Simulation summary

Calculations on Fe₂Zn₂Ba₄O₉ (C2) (transition: Néel) with r²SCAN fit to orders, mean field yield a mean-field Néel temperature T_N from energy mapping of 908 K.
Calculations on CoF₃ (cobaltic fluoride) (C2/c) (transition: Néel) with r²SCAN+U fit to orders, mean field yield a mean-field Néel temperature T_N from energy mapping of 523 K.
Calculations on FeTaO₄ (iron orthotantalate) (I4₁md) (transition: Néel) with r²SCAN+U fit to orders yield a mean-field Néel temperature T_N from energy mapping of 313 K, a Weiss constant from a fit to ordered spin states of -415 K, a spin-wave bandwidth from exchange constants fitted to magnetic orderings of 34 meV and a spin-wave speed c from a spin model fitted to the energies of magnetic orderings of 10.5 km/s. Experiment gives FeTaO4 (P42/mnm) a Curie-Weiss temperature of -456 K.
With r²SCAN fit to orders, mean field, we obtain for PdLiF₃ (R3c) (transition: Néel) a mean-field Néel temperature T_N from energy mapping of 308 K.
With r²SCAN+U fit to orders, we obtain for orthorhombic bismuth chromite (transition: Néel) a mean-field Néel temperature T_N from energy mapping of 121 K, a Weiss constant from a fit to ordered spin states of -119 K, a spin-wave bandwidth from exchange constants fitted to magnetic orderings of 22 meV and a spin-wave speed c from a spin model fitted to the energies of magnetic orderings of 7.9 km/s. Measurements on BiCrO3 (C2/c) find a Curie-Weiss temperature of -351 K (fitted between 250 and 400 K, from the magnetic susceptibility, on a polycrystal).
With r²SCAN+U+rVV10 fit to orders, mean field, we obtain for FeNiRb₂Cl₆ (P4/mmm) a mean-field Néel temperature T_N from energy mapping of 393 K.
Calculations on MnCuSeI (I2₁2₁2₁) (transition: Néel) with r²SCAN fit to orders yield a mean-field Néel temperature T_N from energy mapping of 312 K, a Weiss constant from a fit to ordered spin states of -312 K, a spin-wave bandwidth from exchange constants fitted to magnetic orderings of 32 meV and a spin-wave speed c from a spin model fitted to the energies of magnetic orderings of 14.2 km/s.
With r²SCAN+U fit to orders, we obtain for FeBiLaKO₆ (C2/c) (transition: Néel) a mean-field Néel temperature T_N from energy mapping of 224 K, a Weiss constant from a fit to ordered spin states of -494 K and a spin-wave bandwidth from exchange constants fitted to magnetic orderings of 43 meV.
Calculations on Mg3NiO4 (Pm-3m) (transition: Néel) with r²SCAN+U fit to orders yield a mean-field Néel temperature T_N from energy mapping of 496 K, a Weiss constant from a fit to ordered spin states of -573 K, a spin-wave bandwidth from exchange constants fitted to magnetic orderings of 126 meV and a spin-wave speed c from a spin model fitted to the energies of magnetic orderings of 46.4 km/s.
With r²SCAN+U fit to orders, mean field, we obtain for VCsF₃ (P6₃/mmc) (transition: Néel) a mean-field Néel temperature T_N from energy mapping of 242 K.
With r²SCAN fit to orders, we obtain for TaOsK₂O₆ (Fm-3m) (transition: Néel) a mean-field Néel temperature T_N from energy mapping of 401 K, a Weiss constant from a fit to ordered spin states of -1141 K and a spin-wave bandwidth from exchange constants fitted to magnetic orderings of 116 meV.
With r²SCAN+U fit to orders, mean field, we obtain for perovskite KCoF3 (Pm-3m) (transition: Néel) a mean-field Néel temperature T_N from energy mapping of 193 K.
Calculations on α-Fe2O3 (R-3c) (transition: Néel) with r²SCAN+U fit to orders, mean field yield a mean-field Néel temperature T_N from energy mapping of 1023 K.
Calculations on CaFe₂O₄ (monocalcium ferrite) (Cmc2₁) (transition: Néel) with r²SCAN+U fit to orders yield a mean-field Néel temperature T_N from energy mapping of 1208 K, a Weiss constant from a fit to ordered spin states of -1231 K, a spin-wave bandwidth from exchange constants fitted to magnetic orderings of 127 meV and a spin-wave speed c from a spin model fitted to the energies of magnetic orderings of 34.3 km/s. When CaFe2O4 (Pnma) is measured, the Curie-Weiss temperature is -580 K.
Calculations on CsFeSe2 (C2/c) (transition: Néel) with r²SCAN+rVV10 fit to orders, mean field yield a mean-field Néel temperature T_N from energy mapping of 2426 K.
Calculations on Ni(NH₃)₂Cl₂ (diamminedichloronickel(II)) (Cm) (transition: Néel) with r²SCAN+rVV10 fit to orders yield a mean-field Néel temperature T_N from energy mapping of 381 K, a Weiss constant from a fit to ordered spin states of -388 K, a spin-wave bandwidth from exchange constants fitted to magnetic orderings of 99 meV and a spin-wave speed c from a spin model fitted to the energies of magnetic orderings of 64.1 km/s.